C12H14Cl4N4O2Pt (P-1, triclinic), at 1.5 GPa | rVV10 (remark: doubtful) | conduction-band effective mass: 2.92 m₀
Au2Ag3 (Immm, orthorhombic) | r2SCAN | atomic volume: 17.4 Å^3/atom
NbTa2W8 (C2/m, monoclinic) | HISS | calculated energy band gap: 0.00 eV
MgAgScSe3 (Cm, monoclinic), on the lattice of MgAgGaSe3 | HSE06 (remark: doubtful) | conduction-band effective mass: 1.61 m₀
C10H8N2S2 (P21/c), at 1 GPa | HSE06+D3 | calculated energy band gap: 3.61 eV
Ru4CoIr7 (C2, monoclinic), -2.4% uniaxial strain along [010] | OFR2 | mean density of states in a window of roughly ±0.4 eV centred on EF: 0.981 states/eV per atom
Mn4Co3Ni (I4/mmm, tetragonal) | PBEsol | calculated energy band gap: 0.00 eV
BaSr4Y4 (I4/mmm, tetragonal), on the lattice of BaSr4Ca4 | HSE12s | calculated energy band gap: 0.00 eV
PtGe6Se3Te4 (R3m, rhombohedral) | r²SCAN+rVV10 | atomic volume: 24.4 Å^3/atom
EuCuBi (P6_3/mmc, hexagonal) | HSE06 | total magnetic moment per atom: 2.34 Bohr magnetons per atom [observed: saturation moment per atom 2.383 μB (hexagonal ZrBeSi-type, single crystal, in a saturating field, in the basal plane, 2 K, isothermal magnetisation up to 16 T)]
SnSi3O8 (C2, monoclinic), +3% biaxial strain in the (001) plane | PBEsol (remark: without LO-TO splitting) | highest optical phonon frequency at Γ: 1184 1/cm
MnFe4Pt3Co4 (Pmmm, orthorhombic) | r2SCAN | mean density of states in a window of roughly ±0.4 eV centred on EF: 0.688 states/eV per atom | spin polarisation in the vicinity of the Fermi level: -56.48 % | Voigt–Reuss–Hill shear modulus: 61.01 GPa | E_Hill: 165.0 GPa | maximum atom-resolved spin moment: 3.843 Bohr magnetons | VRH Poisson's ratio: 0.352